First-principles data

Calculations on orthorhombic Li2UO4 [Cmmm] with r2SCAN yield an average volume per atom of 12.8 A^3/atom. In the lab, Li2UO4 (Pnma) shows a volume of 11.73 Å³/atom (diffraction).